In experiments on EuCd2P2 (P-3m1), the saturation moment per atom is 1.38 μB (trigonal CaAl2Si2-type, 1.8 K, magnetometry). When EuCd2P2 (P-3m1) is calculated with PBE+D3, the net magnetization is 1.4 μB per atom.
Experimentally, CoSi (P213) has a = 4.444 Å (cubic). We ran B3LYP on B20 CoSi and found that its lattice parameter along the a axis is 4.422 Å.
In experiments on K4Si23 (Pm-3n), the Debye temperature is 577 K (type-I clathrate). We ran rev-vdW-DF2 on K4Si23 clathrate and found that its longitudinal elastic wave velocity is 7.65 km/s, its transverse sound velocity vt is 4.59 km/s and its Debye temperature (ΘD) is 554 K.
When InBr3 (C2/m) is measured, the volume is 30.33 Å³/atom (diffraction). When monoclinic InBr3 (C2/m) is calculated with PBE0, the volume is 37 A^3/atom.
We ran r2SCAN+D4 on chalcopyrite CdSiAs2 and found that its volume is 24 A^3/atom.
When CaO (Fm-3m) is measured, a = 4.811 Å. We ran rVV10 on rock-salt CaO (Fm-3m) and found that its lattice parameter along the a axis is 4.822 Å.
As measured, MnCu6La4S10 (P-1) has a volume of 19.36 Å³/atom (diffraction). When triclinic MnCu6La4S10 (P-1) is calculated with r2SCAN+D4, the volume is 19 A^3/atom.
As measured, CuCaP2O7 (P21/c) has a volume of 11.77 Å³/atom (diffraction). When monoclinic CuCaP2O7 (P21/c) is calculated with BLYP, the volume is 13 A^3/atom.
As measured, GdN (Fm-3m) has a saturation moment per atom of 3.5 μB. When cubic GdN (Fm-3m) is calculated with optB86b-vdW, the net magnetization is 3.5 μB per atom.
We ran r2SCAN+D3 on Bi4GeTe7 (P-3m1) and found that its volume is 34 A^3/atom.
Measurements on CoHf (Pm-3m) find a formation enthalpy of -95 kJ/mol (experimental value quoted from Guo and Kleppa). When B2 CoHf is calculated with HSE, the formation energy from the elements is -0.5 eV atom⁻¹.
As measured, In2BaO4 (P21/c) has a band gap of 2.8 eV (monoclinic, powder, diffuse reflectance). When monoclinic In2BaO4 (P21/c) is calculated with GGA-PBEsol, the calculated E_gap is 1.4 eV.
We ran GGA-PBEsol on CuSe3Br (Pmna) and found that its elastic tensor component C33 is 57.9 GPa, its elastic tensor component C44 is 13.9 GPa and its elastic tensor component C66 is 7.5 GPa.
When FeCaSi2O6 (C2/c) is measured, the volume is 11.27 Å³/atom (297 K, diffraction). When hedenbergite (FeCaSi2O6) is calculated with revPBE+D3, the volume is 11 A^3/atom.
We ran vdW-DF2 on monoclinic Bi7O5F11 (C2) and found that its formation energy from the elements is -2.3 eV atom⁻¹.
Experimentally, Ga2HgSe4 (I-4) has a band gap of 1.95 eV (defect chalcopyrite, 298 K). We ran DD-r2SCANH with spin-orbit coupling on defect chalcopyrite Ga2HgSe4 (structure relaxed with r2SCAN+rVV10) and found that its calculated E_gap is 2.0 eV.
When LaP (Fm-3m) is measured, the volume is 27.18 Å³/atom (diffraction). We ran GGA-PBEsol on rock-salt LaP (Fm-3m) and found that its volume is 27 A^3/atom.
In the lab, CdCu2SiS4 (Pmn21) shows a = 7.609, b = 6.481, c = 6.249 Å (single crystal, 296 K, single-crystal XRD, on the paper's own axes). We ran GGA-PBE on orthorhombic CdCu2SiS4 (Pmn21) and found that its lattice parameter along the a axis is 7.667 Å, its cell length b is 6.503 Å and its c-axis length is 6.287 Å.
Experiment gives GdB6 (Pm-3m) a bulk modulus of 190 GPa (single crystal, 298 K, X-ray compression). We ran PBE+D3 on cubic GdB6 (Pm-3m) and found that its bulk modulus B is 176 GPa.
When ilmenite BiNaO3 (R-3) is calculated with r²SCAN, the crystal cohesive energy is 3.65 eV atom⁻¹.
When cubic Al20Ti2La (Fd-3m) is calculated with BEEF-vdW, the formation energy from the elements is -0.2 eV atom⁻¹.
We ran GGA-PBEsol on orthorhombic RbYTe2O6 (Pnma) and found that its formation energy from the elements is -1.9 eV atom⁻¹.
In experiments on TiSe2 (P-3m1), the band gap is 0.07 eV. When 1T-TiSe2 is calculated with r2SCAN+D3, the calculated E_gap is 0.0 eV.
Experiment gives Mn2SiO4 (Pnma) a volume of 11.62 Å³/atom (diffraction). We ran BLYP on Mn2SiO4 olivine and found that its volume is 12 A^3/atom.